Na2ZnSiO4 (Pc): calculated and measured properties

Volume
- calculated, r²SCAN: 12.46 Å³/atom
- calculated, MACE-MPA-0 (machine-learned potential): 13.12 Å³/atom
- calculated, the RPA on the volume (on PBEsol's orbitals): 12.63 Å³/atom
- calculated, r2SCAN+rVV10: 12.32 Å³/atom
- calculated, r2SCANh: 12.4 Å³/atom
- calculated, PBE: 13.03 Å³/atom
- calculated, HSE06: 12.61 Å³/atom
- measured: 12.51 Å³/atom (diffraction)

Density
- calculated, HSE06: 3.35 g/cm³
- calculated, r²SCAN: 3.39 g/cm³
- calculated, PBE: 3.25 g/cm³
- calculated, r2SCAN+rVV10: 3.43 g/cm³
- calculated, r2SCANh: 3.4 g/cm³
- measured: 3.4 g/cm³ (single crystal)